Simulation summary

Compound & Symmetry & System & Theory & Result & experiment \\
\hline
In₃GaTe₂Se₂ & P3m1 & - & PBE+D3(BJ) & lattice parameter along the a axis 4.114 Å; lattice constant c 16.66 Å & - \\
ordered NbAs₀.₂₅P₀.₇₅ & C2 & - & r2SCAN meta-GGA & lattice parameter along the a axis 4.764 Å; lattice parameter b 11.52 Å; lattice constant c 4.764 Å; β (conventional cell) 90.40 deg & - \\
CrPb2O5 & C2/m & - & DFT (PBE) & lattice parameter along the a axis 14.14 Å; lattice parameter b 5.824 Å; lattice constant c 7.300 Å & a = 14.001, b = 5.675, c = 7.137 Å (on the paper's own axes) \\
Ca₂CuO₂Br₂ & - & freestanding sheet & DFT (PBEsol) & lattice parameter along the a axis 3.817 Å; thickness excluding van der Waals radii 5.951 Å & - \\
lithium bismuthate & R-3c & - & DFT (PBE) & lattice parameter along the a axis 5.456 Å; lattice constant c 14.46 Å & - \\
Al₅InP₆ & Cm & - & DFT (PBEsol) & lattice parameter along the a axis 6.781 Å; lattice parameter b 11.75 Å; lattice constant c 6.781 Å; mass density 2.840 g/cm³; mean nearest-neighbour (NN) spacing 2.378 Å; β (conventional cell) 109.4 deg & - \\
Si₃CGe₂ & P3m1 & - & DFT (PBEsol) & lattice parameter along the a axis 3.629 Å; lattice constant c 9.083 Å & - \\
AuCrO₂ & R-3m & - & DFT (PBE) & lattice parameter along the a axis 3.039 Å; lattice constant c 18.48 Å & - \\
SnGeS₃Se & C2/m & Br_S (next to 1 Ge and 2 Sn), site fraction 1/12 & r2SCAN meta-GGA & lattice parameter along the a axis 12.65 Å; lattice parameter b 7.132 Å; lattice constant c 7.432 Å; ⟨d⟩ from the doped site to its 3 NNs 2.883 Å; change in cell volume per atom 1.808 % & - \\
InGa₂Se₃ & P3m1 & - & PBE+D3(BJ) & lattice parameter along the a axis 3.859 Å; lattice constant c 24.17 Å & - \\
Al₈P₂As₃Sb₃ & P3m1 & Ge_As (site 2 of 3), 11.1% Ge doping & DFT (PBE) & lattice parameter along the a axis 4.119 Å; lattice constant c 27.41 Å; ⟨d⟩ from the doped site to its 4 NNs 2.461 Å; change in cell volume per atom -0.152 % & - \\
Hf₃Sn₃N₈ & R-3m & Sb_Sn (6-fold site), site fraction 1/6 & DFT (PBEsol) & lattice parameter along the a axis 6.371 Å; lattice constant c 15.74 Å; ⟨d⟩ from the doped site to its 6 NNs 2.154 Å; change in cell volume per atom 0.321 % & - \\
CsInSe3 & P21/c & - & DFT (PBEsol) & lattice parameter along the a axis 7.970 Å; lattice parameter b 11.81 Å; lattice constant c 7.360 Å; mass density 4.653 g/cm³; mean nearest-neighbour (NN) spacing 2.721 Å; β (conventional cell) 93.27 deg & - \\
TiTa₂Co₉ & P4/mmm & - & DFT (PBEsol) & lattice parameter along the a axis 3.570 Å; lattice constant c 10.68 Å & - \\
V2O5 & Pnma & - & DFT (PBE) & lattice parameter along the a axis 8.622 Å; lattice parameter b 6.505 Å; lattice constant c 7.735 Å & - \\
KNdTe₂ & R-3m & - & DFT (PBEsol) & lattice parameter along the a axis 4.545 Å; lattice constant c 24.25 Å; mass density 5.035 g/cm³; mean nearest-neighbour (NN) spacing 3.230 Å; closest atom–atom distance 3.141 Å & a = 4.578 Å (single crystal, single-crystal X-ray diffraction) \\